First-principles data

| compound | symmetry | case | functional | remark | result | observed |
|---|---|---|---|---|---|---|
| alpha-N | Pa-3 | 2 GPa | PET-MAD-S 1.6+D3(BJ) (machine-learned potential) | - | volume 16 Å³ per atom | - |
| Pd3Al5 | Pmmm | - | EAM (force field) | doubtful: it relaxed to a cell whose proportions differ from the given one's by over 8% | lowest optical phonon at the zone centre (negative if imaginary) 88.99 cm⁻¹ | - |
| SrTa2O6 | P4/mmm | (001) plane strained biaxially by +1% | r2SCAN | doubtful | mean electron mass 0.44 electron masses | - |
| Ti3STe5 | P3m1 | constrained to the Hf3STe5 lattice | rev-vdW-DF2 | - | mean distance to the nearest neighbour 2.734 Å; mean distance from the Ti site to its first shell of neighbours 2.734 Å | - |
| Rb2MnBr4 | Fmmm | - | PBEsol | - | volume 33 Å³ per atom | - |
| Zn2HgSe2Te | Cm | - | WC | - | mean electron mass 0.05 electron masses | - |
| MgHfTe2 | P6_3/mmc | - | HSE06 | doubtful: it includes the strain energy of another functional's geometry | energy of formation -0.8 eV per atom | - |
| SrHg3Ga | I4mm | - | r2SCAN | - | density of states within about 0.2 eV of the Fermi level 0.425 states/eV per atom | - |
| Pt5Ni | P4/mmm | AFM, alternating (001) planes | PBEsol | - | volume 14 Å³ per atom | - |
| In5GaP4Sb2 | Pmm2 | - | PBEsol+D3(BJ) | doubtful: it includes the strain energy of another functional's geometry | energy of formation -0.1 eV per atom | - |
| VRh | Cmmm | uniaxial strain ε = -2.25% along [010] | r2SCAN | - | volume 13 Å³ per atom | unstrained VRh (P4/mmm): volume 13.58 Å³/atom (diffraction) |
| Ni3Ag2PtCu9 | Cm | - | HSE06 | - | theoretical band gap 0.0 eV | - |
| C6H14N4O6 | P2_1/c | (100) plane strained biaxially by +1.5% | r²SCANh | - | theoretical band gap 4.4 eV | - |
| CuSnF6 | I4/m | - | PBEsol | - | lowest optical phonon at the zone centre (negative if imaginary) -39.34 cm⁻¹ | - |
| UAsS | P4/nmm | - | r2SCAN | doubtful | elastic constant C44 54.68 GPa; Poisson's ratio (Hill average) 0.229; longitudinal speed of sound in a polycrystal 4.270 km/s; transverse speed of sound in a polycrystal 2.531 km/s; elastic Debye temperature 300.3 K | - |
| Mg3ZnCd2S4Se2 | P1 | - | PBEsol+U | - | hole mass (harmonic mean over directions) 0.547 m_e | - |
| Na2AlH5 | P4/mmm | (110) plane strained biaxially by +3.6% | r²SCAN+rVV10 | - | onset of strong absorption (10 per μm) 5.157 eV; reflectance at 589 nm 7.822 %; refractive index at 589 nm 1.776; extinction coefficient at 589 nm 0.000; refractive index at 193 nm 2.564; extinction coefficient at 193 nm 0.945 | - |
| CdScPdNi | P-43m | - | OFR2 | doubtful: it includes the strain energy of another functional's geometry | energy of formation -0.5 eV per atom | - |
| Mg2AgAuSe4 | Cmmm | - | HSE06 | - | theoretical smallest direct gap 1.049 eV | - |
| Nb6MoRu | I4/mmm | under +1.2% shear between [110] and [001] | r2SCAN | - | mean distance to the nearest neighbour 2.779 Å; shortest distance from Mo to its first shell of neighbours 2.768 Å; longest distance from Mo to its first shell of neighbours 2.791 Å | - |
| RbKCdO2 | I4mm | (001) plane strained biaxially by -3% | r²SCANh | - | theoretical band gap 2.8 eV | - |
| La4RhAg2In | R-3m | (0001) plane strained biaxially by +1% | r2SCAN | - | volume 27 Å³ per atom | - |
| La3AsS3 | P2_1/m | uniaxial strain ε = +0.8% along [001] | r2SCAN | - | theoretical band gap 0.6 eV | - |
| Ti4MoCu3 | P4/mmm | - | LDA | - | net moment 0.2 μB per atom | - |
| HfMo2O8 | P-3m1 | - | sX-LDA | doubtful | hole mass (harmonic mean over directions) 4.399 m_e | - |
| Mg4SiGeO8 | F-43m | +1.5% biaxial strain in (001), no Poisson relaxation | rigid-ion Morse (force field) | - | energy relative to the unstrained cell 5.292 meV/atom; mean in-plane stress, positive in tension 5.383 GPa | - |
| LiGaSe2 | Ibam | - | rev-vdW-DF2 | - | hole mass (harmonic mean over directions) 0.568 m_e | - |
| Li2Al2SeS3 | P1 | 58% unlike-species pairs, P1 ordering | PET-OMAD-S (machine-learned potential) | - | bulk modulus 45 GPa | - |
| Pd5Li | Cmmm | - | SOGGA | - | density of states within about 0.2 eV of the Fermi level 1.180 states/eV per atom | - |
| Ti2VSi3 | Amm2 | (010) plane strained biaxially by -1% | r2SCAN | - | longest distance from V to its first shell of neighbours 2.832 Å; strain normal to the (010) plane 0.943 % | - |
| YNiIn | P6_3/mmc | - | r2SCAN | - | energy of formation -0.5 eV per atom | - |
| cubic GeTe | - | - | HSE06 | - | onset of strong absorption (10 per μm) 0.792 eV; reflectance at 589 nm 80.59 %; refractive index at 589 nm 2.870; extinction coefficient at 589 nm 6.645; refractive index at 193 nm 1.661; extinction coefficient at 193 nm 1.250 | GeTe (distorted rock-salt, R3m): refractive index 6 (electronic part, low-frequency (long-wavelength) limit) |